{"formula": "IrCu", "sg": "R-3m", "xc": "PBEsol", "remark": "doubtful", "e-ph resistivity at 300 K (I ∥ ab) [micro-ohm cm]": 11.35, "e-ph resistivity at 300 K (I ∥ c) [micro-ohm cm]": 12.44, "λe-ph": 0.442, "mean free path of electrons at 300 K [nm]": 5.079}
{"formula": "AlB2P3", "sg": "P3m1", "case": "uniaxial strain ε = +1.5% along [0001]", "xc": "PBEsol+D3(BJ)", "average volume per atom [Å^3/atom]": 14}
{"formula": "La2Au", "sg": "Immm", "xc": "r²SCAN+SOC", "formation energy per atom [eV atom⁻¹]": -0.5}
{"formula": "SiTe2", "sg": "Ibam", "case": "+1.5% biaxial strain in the (001) plane, other dimensions held", "xc": "vdW-DF-cx", "lowest optical-branch frequency at the BZ center (negative for an imaginary mode) [1/cm]": 48.92}
{"formula": "NbRu2", "sg": "Fd-3m", "xc": "PBEsol", "remark": "without LO-TO splitting", "top zone-centre optical mode [1/cm]": 305}
{"formula": "Sr2RuGaO6", "sg": "Fm-3m", "xc": "HSE12s", "remark": "not the ground state", "magnetic moment [μB/atom]": 0.3}
{"formula": "LaAgPdIn", "sg": "R3m", "xc": "LAK", "density of states within about 0.2 eV of the Fermi energy [states/eV per atom]": 0.747, "mean Fermi velocity ⟨vF⟩ [10⁵ m/s]": 3.891}
{"formula": "Mg6LaSc", "sg": "P4/mmm", "xc": "r2SCAN", "formation energy per atom [eV atom⁻¹]": -0.1}
{"formula": "ZnPbF6", "sg": "R-3", "case": "uniaxial strain ε = +1% along [1-100]", "xc": "MACE-MPA-0 (machine-learned potential)", "energy relative to the unstrained structure [meV atom⁻¹]": 0.227, "uniaxial tensile stress (negative in compression) [GPa]": 0.482}
{"formula": "Ni3V2O8", "sg": "P-1", "xc": "PBEsol", "remark": "without LO-TO splitting", "top zone-centre optical mode [1/cm]": 893, "expt.": "Ni3V2O8 (orthorhombic Kagome-staircase, Cmce): highest zone-centre phonon 885 cm⁻¹ (powder, 300 K, FTIR transmission)"}
{"formula": "Ta2WN3", "sg": "R32", "xc": "PBEsol", "formation energy per atom [eV atom⁻¹]": -1.0}
{"formula": "Na2LiTaO4", "sg": "Cm", "xc": "r2SCAN", "formation energy per atom [eV atom⁻¹]": -2.5}
{"formula": "BiNbO4", "sg": "I41/a", "xc": "r²SCAN+rVV10", "average volume per atom [Å^3/atom]": 13, "expt.": "BiNbO4 (P-1): volume 13.55 Å³/atom (diffraction)"}
{"formula": "MgPd2Cu", "sg": "P4/mmm", "xc": "PBEsol", "density of states within about 0.2 eV of the Fermi energy [states/eV per atom]": 0.216, "mean Fermi velocity ⟨vF⟩ [10⁵ m/s]": 7.719}
{"formula": "WPt2", "sg": "I4/mmm", "xc": "LDA", "density of states within about 0.2 eV of the Fermi energy [states/eV per atom]": 0.532, "mean Fermi velocity ⟨vF⟩ [10⁵ m/s]": 2.497}
{"formula": "SrO2", "sg": "Immm", "case": "lattice parameters set to CaO2 values", "xc": "HSE06", "lowest optical-branch frequency at the BZ center (negative for an imaginary mode) [1/cm]": 257.3}
{"formula": "V3C2N", "sg": "Immm", "xc": "PBEsol", "Debye temperature from elastic wave velocities [K]": 959.2}
{"formula": "Mg3HfPd4", "sg": "P4/mmm", "xc": "r2SCAN", "calculated energy band gap [eV]": 0.0}
{"formula": "ScMo5", "sg": "Cmmm", "xc": "PBEsol", "density of states within about 0.2 eV of the Fermi energy [states/eV per atom]": 0.586, "GH [GPa]": 97.38, "Hill-averaged Young's modulus [GPa]": 254.4, "ν_VRH": 0.306, "longitudinal sound speed in the polycrystalline material [km/s]": 6.165, "polycrystalline transverse sound velocity [km/s]": 3.257}
{"formula": "MAX-phase V2GaC", "case": "uniaxial strain ε = +3.6% along [11-20]", "xc": "HSE06", "remark": "without LO-TO splitting", "top zone-centre optical mode [1/cm]": 721}
{"formula": "LaAu2B2C", "sg": "I4/mmm", "xc": "LDA", "density of states within about 0.2 eV of the Fermi energy [states/eV per atom]": 0.290}
{"formula": "SnVS3Se", "sg": "P3m1", "xc": "optB88-vdW", "magnetic moment [μB/atom]": 0.1}
{"formula": "Ti2CuPd5", "sg": "I4/mmm", "case": "(001) in-plane biaxial strain of -3.6%, no out-of-plane cell relaxation", "xc": "PBEsol", "remark": "without LO-TO splitting", "top zone-centre optical mode [1/cm]": 294}
{"formula": "MgCd4SeTe4", "sg": "Imm2", "xc": "PBEsol", "remark": "doubtful", "mean high-frequency relative permittivity": 8.047, "orientationally averaged refractive index in the long-wavelength limit": 2.837}
{"formula": "Cr2RuIr5", "sg": "I4/mmm", "xc": "WC", "density of states within about 0.4 eV of the Fermi energy [states/eV per atom]": 0.835, "electron spin polarization in an energy window around EF [%]": 30.05, "maximum local spin moment [μB]": 1.535}
{"formula": "Ba2MoZnN", "sg": "P4/mmm", "xc": "LDA", "remark": "doubtful: the run may have ended in a false, metastable or unconverged electronic or spin state", "magnetic moment [μB/atom]": 0.1}
{"formula": "CdZn2Te3", "sg": "P3m1", "case": "at 1.5 GPa", "xc": "HSE06", "calculated energy band gap [eV]": 1.8}
{"formula": "beta-Si3N4", "case": "-2.25% axial strain along [11-20] at fixed cross-section", "xc": "r2SCAN", "calculated direct band gap [eV]": 5.180, "expt.": "unstrained Si3N4 (cubic spinel, Fd-3m): band gap 4.8 eV (powder, soft X-ray absorption and emission spectroscopy)"}
{"formula": "RuNiRh", "sg": "I4mm", "xc": "r2SCAN", "(ρλ)_ab [10⁻¹⁶ Ω m²]": 4.587, "ρ0 × λ (∥ c) [10⁻¹⁶ Ω m²]": 6.377}
{"formula": "Pb2Sn2SSe3", "sg": "Pmm2", "case": "+1.5% axial strain along [010] at fixed cross-section", "xc": "PBEsol", "lowest optical-branch frequency at the BZ center (negative for an imaginary mode) [1/cm]": -98.38}
{"formula": "MgTiIrPt", "sg": "I-4m2", "xc": "HISS", "density of states within about 0.2 eV of the Fermi energy [states/eV per atom]": 0.205, "mean Fermi velocity ⟨vF⟩ [10⁵ m/s]": 8.655}
{"formula": "CdZnTe2", "sg": "Cm", "xc": "DD-PBE0", "calculated energy band gap [eV]": 1.6}